Calculations on Mg5SSe3Te (Imm2, No. 44) with r2SCAN meta-GGA yield an electron band mass of 0.25 m0.
With DFT (PBEsol), we obtain for GaAl3N4 (P3m1, No. 156) ((0001) biaxial strain, ε = -1.5%) an electron band mass of 0.28 m0.
Calculations on TaTiRu2 (P4/mmm) (+3% shear strain between [110] and [001]) with MACE-MPA-0 (machine-learned potential) yield an E_strain of 2.936 meV atom⁻¹ and a shear stress of 2.078 GPa.
Calculations on CsKGe2Cl6 (P4/mmm, No. 123) (in the unit cell of CsRbGe2Cl6) with DFT (PBE) yield an orientationally averaged effective hole mass (harmonic average) of 0.067 m0.
In the lab, unstrained Zn3P2 (P42/nmc) shows a volume of 18.59 Å³/atom (diffraction). Calculations on α-zinc phosphide ((001) biaxial strain, ε = -0.8%) with DFT (PBE) yield an atomic volume of 18.7 Å³/atom.
Calculations on Mn2AuAl (Pmmm, No. 47) with DFT (PBEsol) yield an atomic volume of 14.1 Å³/atom.
With EAM (force field), we obtain for WMo2 (Fmmm) (+0.75% biaxial strain in the (001) plane) a lowest q = 0 optical phonon frequency ν_opt (minus sign if imaginary) of 126.8 cm-1.
Calculations on scandium antimonide (Fm-3m, No. 225) (in the unit cell of ScBi) with DFT (PBE) yield a density of states within about 0.2 eV of the Fermi energy of 0.183 states/eV per atom, a Fermi velocity averaged over the Fermi surface of 5.980 10⁵ m/s, a Voigt–Reuss–Hill shear modulus of 30.90 GPa, an E_Hill of 76.51 GPa, a second-order elastic constant C11 of 108.1 GPa and a second-order elastic constant C12 of 18.91 GPa.
Calculations on Li2NbAsO6 (R3, No. 146) with HSE06@PBE yield a calculated band-gap energy of 4.80 eV.
With SCAN, we obtain for La2GaAlO6 (C2/m, No. 12) an electron band mass of 0.67 m0.
Calculations on MnP-type IrSi (Pnma) (+2.25% shear strain between [100] and [010]) with MACE-MPA-0 (machine-learned potential) (remark: without LO-TO splitting) yield a highest phonon wavenumber at q = 0 (without LO–TO splitting) of 443 cm-1.
In experiments on BaO2 (I4/mmm), a = 5.384 Å (CaC2 type, larger face-centred tetragonal cell) and the density is 5.43 g/cm³ (tetragonal). With r2SCAN meta-GGA, we obtain for tetragonal barium peroxide (I4/mmm, No. 139) a lattice constant a of 3.809 Å, a length of lattice vector c of 6.858 Å, a theoretical density of 5.651 g cm⁻³, a mean nearest-neighbour (NN) spacing of 1.889 Å and a minimum nearest-neighbour distance for Ba of 2.683 Å.
As measured, MoN (P63mc) has a volume of 10.01 Å³/atom (diffraction). With SevenNet-0 (machine-learned potential), we obtain for molybdenum mononitride (P6_3/mmc, No. 194) an atomic volume of 10.2 Å³/atom.
Experiment gives InP (F-43m) a band gap of 1.35 eV (300 K). Calculations on ZB indium phosphide with HSE06 hybrid DFT yield a calculated minimum direct band gap of 1.461 eV.
With SevenNet-l3i5 (machine-learned potential), we obtain for BaSrHfTiO6 (F-43m, No. 216) a bulk modulus K of 162 GPa.
With DFT (PBE), we obtain for Cd3ZnSe4 (P3m1, No. 156) (-2.25% equibiaxial strain in (0001), other strain components zero) an electron band mass of 0.08 m0.
With HSE06@PBE, we obtain for BiSbAs2O10 (P-1, No. 2) (+2% equibiaxial strain in (100), other strain components zero) a calculated minimum direct band gap of 2.131 eV.
With DFT (PBE), we obtain for HgZnSe2 (P3m1, No. 156) (in the unit cell of HgZnS2) a mean nearest-neighbour (NN) spacing of 2.426 Å and an average Se-site bond length (4 nearest neighbors) of 2.485 Å.
Calculations on Mg3ZnO4 (Pm-3m, No. 221) with HSE06@PBE yield a calculated band-gap energy of 4.21 eV.
With RPBE, we obtain for PtCo3SiS2 (R-3m) a calculated band-gap energy of 0.00 eV.
With DFT (PBEsol), we obtain for InAlAs2 (P4/mmm) a calculated band-gap energy of 0.00 eV.
Calculations on Ti2SeTe3 (P2_1/m, No. 11) with r²SCAN+D3(BJ) yield a ΔE_f of -0.94 eV per atom.
Calculations on VGe3 (Pm-3n, No. 223) with DFT (PBEsol) yield an atomic volume of 15.7 Å³/atom.
With DFT (PBE), we obtain for CoPt4Ni3Si8 (Pm, No. 6) a density of states within about 0.4 eV of the Fermi energy of 0.275 states/eV per atom.
With DFT-LDA, we obtain for a sheet of MoReS4 (strained +3% along both in-plane axes) a work function φ of 4.56 eV.
Calculations on W7Mo (P-4m2, No. 115) (-1% strain applied along the [110] axis) with r2SCAN meta-GGA (remark: doubtful) yield a density of states within about 0.2 eV of the Fermi energy of 0.349 states/eV per atom.
With r2SCAN meta-GGA, we obtain for a sheet of cupric oxide a work function φ of 4.83 eV.
Calculations on HgZnS2 (P3m1, No. 156) (3 GPa) with MACE-MPA-0 (machine-learned potential) yield a lowest q = 0 optical phonon frequency ν_opt (minus sign if imaginary) of 44.62 cm-1.
With DFT (PBEsol), we obtain for KLaTi2O6 (P4/mmm, No. 123) ((001) biaxial strain, ε = +2.4%) a ⟨ε_∞⟩ of 6.523 and a directionally averaged long-wavelength refractive index of 2.554.
As measured, BiSCl (Pnma) has a volume of 25.79 Å³/atom (diffraction). With PET-MAD-S 1.6+D3(BJ) (machine-learned potential), we obtain for demicheleite-(Cl) (BiSCl) (Pnma) an atomic volume of 25.8 Å³/atom.
Calculations on CoPt2Ni (Cmmm) with DFT (PBEsol) (remark: doubtful: it includes the strain energy of another functional's geometry) yield a ΔE_f of -0.06 eV per atom.
Calculations on B6N5P (Cm) (-2% biaxial strain in the (010) plane) with MACE-MPA-0 (machine-learned potential) yield an atomic volume of 6.7 Å³/atom.